At the SCAN level, a two-dimensional structure of MoHfW2S4Se4 (remark: doubtful) shows a work function of 5.9 eV.
At the MS2 level, purple plague (AuAl2) [Fm-3m] shows a density of states within about 0.2 eV of the Fermi level of 0.298 states/eV per atom and a mean Fermi velocity of 11.11 10⁵ m/s.
At the PBEsol level, tetragonal zirconia (-1% axial strain in the [001] direction) shows an energy relative to the unstrained cell of 1.112 meV/atom and a uniaxial stress, positive in tension of -3.108 GPa.
At the r2SCAN level, Pb2RuNbO6 [I4/m] shows a net moment of 0.1 μB per atom.
At the PBEsol level, Nb3Sb [Pm-3n] (biaxial ε∥ = -2%, (111) plane) shows a density of states within about 0.2 eV of the Fermi level of 0.552 states/eV per atom, an energy relative to the unstrained cell of 14.00 meV/atom and a mean in-plane stress, positive in tension of -6.516 GPa.
At the PBEsol level, CdZr2 [I4/mmm] shows a volume of 21 Å³ per atom.
At the LDA level, aluminum tantalate [P-4m2] shows a lowest optical phonon at the zone centre (negative if imaginary) of -78.95 cm⁻¹, a mean electronic relative permittivity of 5.417, a long-wavelength refractive index (mean over directions) of 2.327 and a birefringence (extraordinary less ordinary index) of -0.286.
At the PBE level, germanium dioxide [P4_32_12] shows a volume of 16 Å³ per atom. Experiment gives GeO2 (P42/mnm) a volume of 9.21 Å³/atom (diffraction).
According to r2SCAN+SOC, In2GeS [R3m] (remark: doubtful: it includes the strain energy of another functional's geometry) has an energy of formation of -0.3 eV per atom.
According to LDA, SrGa2 [P6/mmm] has an energy of formation of -0.6 eV per atom.
At the r2SCAN level, GdTh [Pm-3m] (remark: not the ground state) shows a density of states within about 0.2 eV of the Fermi level of 1.791 states/eV per atom, a mean Fermi velocity of 3.817 10⁵ m/s, a spin polarisation near the Fermi level of 0.14 % and a largest spin moment on one atom of 6.959 μB.
According to rVV10, CoNi [R-3m] has a net moment of 1.2 μB per atom. As measured, CoNi (Fm-3m) has a saturation moment per atom of 1.2 μB (extrapolated to 0 K and infinite field, magnetic induction).